DFT results

[PET-OMAD-S (machine-learned potential)] TaNbCu3Al3 [P4mm], +1.5% biaxial strain in the (001) plane: lowest zone-centre optic mode frequency (negative when imaginary) = 102.9 cm-1
[r²SCAN] rhombohedral ordered Mg0.2Cd0.8Se [R3m] (remark: without LO-TO splitting): maximum zone-center phonon frequency (no LO-TO splitting) = 301 cm-1
[HSE] hexagonal Zr3N [P6322]: density of states within about 0.2 eV of the Fermi energy = 0.270 states/eV per atom
[HSE] hexagonal InN [P63/mmc]: atomic volume = 12.8 A^3/atom [measured: InN (P63mc): volume = 15.39 Å³/atom (diffraction)]
[HISS] W3MoS2Se6 [P3m1], +1.5% biaxial strain in the (0001) plane, other dimensions held: calculated Eg = 0.63 eV
[r²SCAN] tetragonal Li2RaGeSe4 [I-42m], +1.6% biaxial strain parallel to (001), zero out-of-plane strain: total energy per atom referenced to zero strain = 3.675 meV per atom, mean in-plane normal stress in the tension-positive convention = 1.305 GPa
[GGA-PBEsol] orthorhombic RuAl2 [Fddd], at 8 GPa: K0 = 214 GPa
[HISS+SOC] rhombohedral GeSb2STe3 [R3m] (remark: doubtful: the gap is so narrow that the bands may be crossed or inverted): calculated Eg^dir = 0.132 eV